DFT results

scandium zinc aluminum oxide (ScZnAlO<sub>4</sub>) (R3m, #160) (-1.2% uniaxial strain along [0001]) was studied in PBEsol (remark: without LO-TO splitting), where its ω<sub>max</sub>(Γ) equals 713 cm-1. Within r2SCAN, Sn<sub>2</sub>TaSe<sub>4</sub>Te<sub>2</sub> (C2/m, #12) is found to have a mean density of states in a window of roughly ±0.4 eV centred on E<sub>F</sub> of 0.356 states/eV per atom. Within HSE06, calcium silver phosphide (CaAg<sub>4</sub>P<sub>2</sub>) (R-3m, #166) is found to have a mean density of states in a window of roughly ±0.2 eV centred on E<sub>F</sub> of 0.032 states/eV per atom. ruthenium platinum oxide (RuPtO<sub>4</sub>) (Cmmm, #65) (+2.4% biaxial strain in the (001) plane) was studied in AM05, where its atomic volume equals 10.9 Å³ per atom. monteponite (CdO) was studied in r2SCAN, where its compression modulus equals 150 GPa. Experiment gives CdO (Fm-3m) a bulk modulus of 150 GPa (powder, high-pressure X-ray diffraction). copper mercury indium telluride (CuHg<sub>2</sub>InTe<sub>4</sub>) (Cm, #8) was studied in PBEsol, where its compression modulus equals 44 GPa. Within r²SCAN+SOC, barium zirconium arsenide (BaZrAs<sub>2</sub>) (P6<sub>3</sub>/mmc, #194) is found to have an atomic volume of 26.8 Å³ per atom. MgLa2GeO6 (R-3) was studied in PBEsol, where its static dielectric constant κ equals 27.7.